Computed values

With MACE-MPA-0 (machine-learned potential), we obtain for TaSi3C2Ge2 (P3m1) a heat of formation of 0.23 eV/atom.

Calculations on Co4SiV (Pmc21) with DFT-PBEsol yield a calculated density of 8.291 g/cm3, an average nearest-neighbor distance of 2.329 Å, a unit cell dimension a of 3.660 Å, a b of 7.137 Å, a c-axis lattice parameter of 4.827 Å and an avg. distance from V to its 10 NNs of 2.412 Å.

In the lab, SiP (Cmc21) shows a = 3.526, b = 20.563, c = 13.666 Å (single crystal, 293 K, single-crystal X-ray diffraction, on the paper's own axes) and a density of 2.4 g/cm³ (powder). Calculations on orthorhombic SiP (Cmc21) with PBE+D3(BJ) yield a unit cell dimension a of 3.505 Å, a b of 20.38 Å, a c-axis lattice parameter of 13.18 Å, a calculated density of 2.500 g/cm3, an average nearest-neighbor distance of 2.263 Å and a mean spacing of neighbouring layers of 6.589 Å.

With DFT-PBEsol, we obtain for NbVCO (R3m) an average volume per atom of 10.2 Å³ per atom.

In experiments on CsAlBr4 (Pnma), the volume is 38.05 Å³/atom (293 K, diffraction). With PET-OMAD-S (machine-learned potential), we obtain for CsAlBr4 (Pnma) an average volume per atom of 37.3 Å³ per atom.

With DFT-PBEsol, we obtain for the (11-20) RhCo surface (R-3m) (slab thickness = 6.5 Å) a work function of 4.56 eV.

With TPSS, we obtain for a sheet of ordered In0.5Ga0.5Se (R3m) (1L) a theoretical E_gap of 1.79 eV.

With LAK, we obtain for a neutral Cd vacancy (V_Cd) in zinc-blende CdO (32-atom supercell) a total spin magnetic moment of the cell of 2 μ_B and a max. atomic spin moment ms of 0.302 μ_B.

With PET-OMat-S (machine-learned potential), we obtain for LiLaInGa5 (P4/mmm) an average volume per atom of 21.0 Å³ per atom.

Calculations on a neutral In vacancy (V_In) (4-fold site) in In2CS (P3m1) (36-atom supercell) with DFT-PBEsol (remark: doubtful: the moment doesn't fit the electron count, so bands are partly filled on this k-mesh) yield a total spin magnetic moment of the cell of 1.222 μ_B and a max. atomic spin moment ms of 0.606 μ_B.

With DFT-PBEsol, we obtain for a sheet of SnGe3S5Se3 (remark: doubtful) an ionization potential (IP) of 5.71 eV.

With r2SCAN+rVV10, we obtain for a neutral Ti-on-Cr antisite defect (Ti_Cr) in TiCrC2 (R-3m) (28-atom supercell) a mean density of states in a window of roughly ±0.4 eV centred on EF of 0.480 states/eV per atom.

In the lab, bulk TaSe2 (2H, P63/mmc) shows a band gap of 0 eV (a metal, no gap). Calculations on a sheet of TaSe2 (C2/m) (2 monolayers) with DFT-PBE yield a theoretical E_gap of 0.00 eV.

With DFT-PBE, we obtain for a neutral Al vacancy in Hf4AlN3 (P63/mmc) (48-atom cell) a mean density of states in a window of roughly ±0.4 eV centred on EF of 0.317 states/eV per atom.

With MACE-MPA-0 (machine-learned potential), we obtain for a neutral Nb vacancy in HfZrNbN3 (Imm2) (30-atom cell, from the pure elements) a defect formation energy of 0.76 eV.

Calculations on Nb2W2SSe7 (Pm) with r2SCAN+D3(BJ) yield an average volume per atom of 21.0 Å³ per atom.

Calculations on Ba3GaN3 (P63/m) with PET-MAD-S 1.6 (machine-learned potential) yield an average volume per atom of 22.7 Å³ per atom.

Calculations on the (010) surface of MnCoSi (Pnma) (5.3 Å film) with DFT-r2SCAN yield a mean density of states in a window of roughly ±0.2 eV centred on EF of 0.559 states/eV per atom, a near-EF spin polarization of -5.49 % and a max. atomic spin moment ms of 3.558 μ_B.

Calculations on 1T-HfS2 with PBE+D3(BJ) yield an average electron effective mass of 0.55 mₑ.

Calculations on Mg2TiGeO6 (R3) with DFT-r2SCAN yield an orientationally averaged effective hole mass (harmonic average) of 1.622 mₑ.

With DFT-PBE, we obtain for Te substituting for Sb in Ga3PAsSb (P3m1) (1 in 4) a theoretical gap between the highest occupied and lowest unoccupied levels of 0.000 eV.

Calculations on rutile CrO2 with vdW-DF2 yield a mean density of states in a window of roughly ±0.4 eV centred on EF of 0.287 states/eV per atom, a near-EF spin polarization of 99.53 % and a max. atomic spin moment ms of 2.084 μ_B.

Calculations on WReS3Te (P21/m) with DFT-r2SCAN yield a mean density of states in a window of roughly ±0.4 eV centred on EF of 0.358 states/eV per atom.

With DFT-PBEsol, we obtain for the (100) ordered Ga0.5Al0.5As surface (Pmn21) (slab thickness = 6.0 Å) an electron affinity χ of 4.99 eV.

Calculations on the (100) surface of Cd5S4Se (Imm2) (4.2 Å film) with DFT-PBEsol yield an average nearest-neighbor distance of 2.462 Å, a distance between the top and bottom atomic planes of the slab of 3.022 Å and a minimum interatomic distance of 2.448 Å.

With SevenNet-0 (machine-learned potential), we obtain for the (11-20) NiAs-type CrTe surface (slab thickness = 4.0 Å) a specific surface energy of 0.29 J/m2.

Calculations on the (11-20) ordered Ga0.5Al0.5N surface (R3m) (slab thickness = 9.4 Å) with DFT-PBE yield an electron affinity χ of 3.58 eV.

With DFT-PBE, we obtain for the (010) HfTa2NbO8 surface (Imm2) (slab thickness = 10.5 Å) an average nearest-neighbor distance of 1.976 Å, a distance between the top and bottom atomic planes of the slab of 9.534 Å and a minimum interatomic distance of 1.883 Å.

With DFT-PBEsol, we obtain for the (110) surface of NiCuAl2 (P4/mmm) (6.1 Å film) a mean density of states in a window of roughly ±0.2 eV centred on EF of 0.404 states/eV per atom.

Calculations on the (110) CsCl-type ScRu surface (slab thickness = 11.2 Å) with DFT-PBEsol yield a mean density of states in a window of roughly ±0.2 eV centred on EF of 0.826 states/eV per atom.

Calculations on ordered PbS0.6Se0.4 (R-3m) with DFT-PBEsol yield a unit cell dimension a of 4.230 Å and a c-axis lattice parameter of 51.79 Å.

Calculations on TiVCN (P4/mmm) with r2SCAN+rVV10 (remark: doubtful: it includes the strain energy of another functional's geometry) yield a heat of formation of -1.27 eV/atom.